gamma-MnO₂ (space group #12)
functional: r2SCANh
r²SCANh bandgap Eg: 1.91 eV
Eg,dir − Eg (r2SCANh): 0.26 eV
expt.: MnO2 (phase not stated): band gap 0.25 eV

SrLa2Zn3Sn3 (space group P-6m2)
functional: r2SCAN
mean atomic volume: 27 A^3/atom

orthorhombic CoAsO₄ (space group #65), non-spin-polarized
functional: r2SCAN+U
density ρ: 6.16 g/cm3

V4SiSb2 (space group I4/mcm), no spin
functional: r2SCAN
mean atomic volume: 16 A^3/atom

HfGa3 (space group Pm-3m), no spin
functional: PBE
formation enthalpy: -0.3 eV atom⁻¹
expt.: HfGa3 (I4/mmm): formation enthalpy -169.6 kJ/mol, or -0.4394 eV/atom (298 K, direct synthesis calorimetry)

tetragonal K₃MnH₅ (space group #140)
functional: r2SCAN+rVV10
mean atomic volume: 18 A^3/atom

triclinic CuMn₂TiO₆ (space group #2)
functional: r2SCAN
density ρ: 5.17 g/cm3
decomposition energy (negative if stable): 60 meV per atom
energy of cohesion: 5.36 eV atom⁻¹

Li2CaOs2O7 (space group I4/mmm)
functional: r2SCAN
mean atomic volume: 11 A^3/atom

tetragonal ZnGeN₂ (space group #112)
functional: r2SCAN
remark: the crystal is unstable
energy released on O₂ uptake: 5.08 eV per molecule

orthorhombic Cs₂LiInSb₂ (space group #72)
functional: PBE
mean atomic volume: 38 A^3/atom

hexagonal WNi₄Os₃ (space group #187)
functional: r2SCAN
shear elastic modulus: 120 GPa
Young's modulus E: 318 GPa

LiBi4Br5 (space group Cm)
functional: HSEsol
computed Eg^dir: 1.08 eV
density ρ: 5.84 g/cm3
decomposition energy (negative if stable): 65 meV per atom

hexagonal BaRh₂Sb (space group #194)
functional: r2SCAN+rVV10
density ρ: 7.93 g/cm3
energy of cohesion: 4.76 eV atom⁻¹
DOS(EF): 0.509 per eV per atom

cubic Li₄GeSe₄ (space group #215)
functional: HSEsol
mean atomic volume: 21 A^3/atom

argutite (GeO₂)
functional: diffusion Monte Carlo on cohesion (with LDA's fixed nodes)
atomisation energy per atom calculated with diffusion QMC: 5.02 eV atom⁻¹
expt.: cohesive energy 340.9 kcal/mol, or 4.928 eV per atom (rutile)

trigonal Na₂EuS₂ (space group #164)
functional: r2SCAN+U, with Eu²⁺ and U = 5 eV
bottom of the unoccupied 4f states (r2SCAN+U): 11.3 eV
energy position of the topmost occupied 4f state from r²SCAN+U: 1.0 eV

orthorhombic RbClO₄ (space group #62)
functional: r2SCAN
total magnetic moment per atom: 0.0 μB per atom

cubic perovskite TlCdCl₃
functional: r2SCAN+rVV10
total magnetic moment per atom: 0.0 μB per atom

Tl2Te3 (space group Immm)
functional: HSE06
computed Eg^dir: 0.64 eV
expt.: Tl2Te3 (C2/c): band gap 0.7 eV

monoclinic KCuFe₂S₄ (space group #7)
functional: r2SCAN
max. atomic moment: 3.35 μ_B
magnetic polarization J: 0.00 T
energy change from FM to the most stable non-FM ordering: -487.7 meV per magnetic atom

cubic K₂FeAuF₆ (space group #225), gap: HSE06, wavelength: 589, thickness: 500
functional: r2SCAN+U with independent particles and HSE06's gap, at long wavelengths
static refractive index in the independent-particle approximation: 1.65
long-wavelength birefringence in the independent-particle approximation: 0.008

monoclinic Sr₂Pt₃O₈ (space group #12)
functional: r2SCAN
formation enthalpy: -1.4 eV atom⁻¹

matlockite-type BaClF (space group P4/nmm)
functional: r2SCAN
mean atomic volume: 23 A^3/atom
expt.: volume 23.56 Å³/atom (diffraction)

KNiIO6 (space group P-6c2), no spin
functional: PBE
mean atomic volume: 15 A^3/atom